{"formula": "TaNb₄N₅", "sg": "No. 187", "xc": "PBE", "average volume per atom [Å³ per atom]": 11}
{"formula": "PbSi5C5Sn", "sg": "P3m1", "xc": "PBEsol", "average volume per atom [Å³ per atom]": 14}
{"formula": "MgCu₆Zn", "sg": "No. 123", "case": "(110)-plane biaxial strain: -1.6%", "xc": "r2SCAN", "average volume per atom [Å³ per atom]": 12}
{"formula": "Zn₃P₂", "sg": "No. 224", "xc": "r2SCAN", "mean density of states in a window of roughly ±0.2 eV centred on E_F [states/eV per atom]": 0.076}
{"formula": "AgIn", "sg": "No. 187", "case": "(0001) biaxial strain, ε_∥ = +4.5%, ε_⊥ = 0", "xc": "r²SCAN+rVV10", "mean density of states in a window of roughly ±0.2 eV centred on E_F [states/eV per atom]": 0.310, "mean carrier speed at the Fermi energy [10⁵ m/s]": 11.62, "E(ε) − E(0) [meV per atom]": 33.27, "average in-plane stress (σ_xx + σ_yy)/2 (tensile > 0) [GPa]": 4.955}
{"formula": "ZrPtS₄", "sg": "No. 10", "case": "(100)-plane biaxial strain: -4.5%", "xc": "LAK", "computed VBM–CBM gap [eV]": 0.6}
{"formula": "calcite-type VBO₃", "case": "(0001)-plane biaxial strain: +1%", "xc": "MACE-MPA-0 (machine-learned potential)", "E(ε) − E(0) [meV per atom]": 2.421, "average in-plane stress (σ_xx + σ_yy)/2 (tensile > 0) [GPa]": 4.104}
{"formula": "Co3Ag", "sg": "Pmmm", "xc": "PBEsol", "computed VBM–CBM gap [eV]": 0.0}
{"formula": "K₂Li₈TaNbO₁₀", "sg": "No. 1", "case": "(010)-plane biaxial strain: +0.8%", "xc": "optB88-vdW", "remark": "doubtful", "average electron effective mass [mₑ]": 5.35}
{"formula": "LiAlH4", "sg": "I41/a", "case": "+2% uniaxial strain along [001]", "experiment": "unstrained LiAlH4 (P21/c): volume 11.47 Å³/atom (diffraction)", "xc": "LAK", "average volume per atom [Å³ per atom]": 9}
{"formula": "V2Fe3CoGa2", "sg": "R3m", "xc": "PBEsol", "average volume per atom [Å³ per atom]": 11}
{"formula": "NbFe3", "sg": "Fm-3m", "case": "on the lattice of NbW3", "xc": "PBEsol", "computed VBM–CBM gap [eV]": 0.0}
{"formula": "PbSnP₂", "sg": "No. 187", "xc": "PET-MAD-S 1.6 (machine-learned potential)", "lowest ω_opt(Γ) (< 0 if imaginary) [cm-1]": -93.42}
{"formula": "TaVO5", "sg": "Pm", "xc": "PBE", "orientationally averaged effective hole mass (harmonic average) [mₑ]": 1.867}
{"formula": "cubic SrTiO₃", "case": "(001)-plane biaxial strain: +1.5%", "xc": "PBEsol", "E(ε) − E(0) [meV per atom]": 5.856, "average in-plane stress (σ_xx + σ_yy)/2 (tensile > 0) [GPa]": 5.418}
{"formula": "B₆Sb", "sg": "No. 166", "xc": "PET-MAD-S 1.6+D3(BJ) (machine-learned potential)", "Hill-averaged shear modulus G_H [GPa]": 144.7, "Young's modulus (Voigt–Reuss–Hill average) [GPa]": 342.1, "C11 [GPa]": 412.5, "C12 [GPa]": 123.2, "C13 [GPa]": 50.68, "C33 [GPa]": 356.6}
{"formula": "W₂S₃Se", "case": "2D sheet", "xc": "AM05", "computed E_g (direct) [eV]": 1.891}
{"formula": "InNaO", "sg": "P4/mmm", "xc": "rev-vdW-DF2", "mean density of states in a window of roughly ±0.2 eV centred on E_F [states/eV per atom]": 0.229, "mean carrier speed at the Fermi energy [10⁵ m/s]": 5.569}
{"formula": "elpasolite Cs₂NaInF₆", "xc": "r2SCAN", "remark": "doubtful", "orientationally averaged effective hole mass (harmonic average) [mₑ]": 6.019}
{"formula": "TiTaNb₂N₄", "sg": "No. 123", "case": "at 1.5 GPa", "xc": "PBEsol", "mean density of states in a window of roughly ±0.2 eV centred on E_F [states/eV per atom]": 0.444}
{"formula": "ZrTi₆N₇", "sg": "No. 166", "xc": "GFN1-xTB (tight binding)", "average volume per atom [Å³ per atom]": 9}
{"formula": "CaF2-type CoSi₂", "case": "uniaxially strained by +2.4% along [111]", "xc": "r2SCAN", "mean density of states in a window of roughly ±0.2 eV centred on E_F [states/eV per atom]": 0.328, "mean carrier speed at the Fermi energy [10⁵ m/s]": 7.720, "E(ε) − E(0) [meV per atom]": 5.329, "longitudinal stress in uniaxial tension (+) or compression (−) [GPa]": 5.713}
{"formula": "Hf3ZrSe8", "sg": "C2/m", "case": "-2% biaxial strain in the (100) plane", "xc": "revPBE", "computed VBM–CBM gap [eV]": 0.2}
{"formula": "w-BAs", "case": "(0001)-plane biaxial strain: +2.4%", "xc": "r2SCAN", "E(ε) − E(0) [meV per atom]": 18.32, "average in-plane stress (σ_xx + σ_yy)/2 (tensile > 0) [GPa]": 8.583}
{"formula": "CuCo₂AuSn₂", "sg": "No. 164", "xc": "PET-OMat-S (machine-learned potential)", "average volume per atom [Å³ per atom]": 15}
{"formula": "Mg2CrSO8", "sg": "Amm2", "xc": "PBEsol", "remark": "doubtful", "orientationally averaged effective hole mass (harmonic average) [mₑ]": 1.937}
{"formula": "Mg₃SbH₃", "sg": "No. 221", "xc": "PET-OMat-S (machine-learned potential)", "remark": "without LO-TO splitting", "highest-frequency Γ mode without LO–TO splitting [cm-1]": 658}
{"formula": "ZnGeO₂", "sg": "No. 12", "case": "at 1.5 GPa", "xc": "HSE06@PBE", "computed VBM–CBM gap [eV]": 2.5}
{"formula": "Ag5Ge2", "sg": "R-3m", "case": "+1% biaxial strain in the (10-10) plane, other dimensions held", "xc": "PBEsol", "average distance from each atom to its closest neighbor [Å]": 2.677, "smallest first-neighbour distance of silver [Å]": 2.642, "longest Ag bond length in the first coordination shell [Å]": 3.445}
{"formula": "HfSSe", "sg": "No. 10", "case": "(100)-plane biaxial strain: +3%", "xc": "PBE+D3(BJ)", "lattice parameter along the a axis [Å]": 5.882, "cell parameter along the b axis [Å]": 3.767, "length of lattice vector c [Å]": 6.509, "D_calc [g/cc]": 6.668, "average distance from each atom to its closest neighbor [Å]": 2.603, "smallest first-neighbour distance of selenium [Å]": 2.682}
{"formula": "Sn₂Ge₇Pb₃", "sg": "No. 156", "xc": "MACE-MPA-0 (machine-learned potential)", "C44 [GPa]": 10.65, "Poisson's ratio ν_H in the Hill approximation": 0.358, "longitudinal sound speed in the polycrystalline material [km s⁻¹]": 3.076, "shear sound speed (polycrystalline) [km s⁻¹]": 1.447, "elastic Debye temperature θ_D [K]": 156.7}
{"formula": "RuNi₃GeSi₃", "sg": "No. 6", "xc": "PET-OMat-S (machine-learned potential)", "formation energy per atom [eV/atom]": -0.5}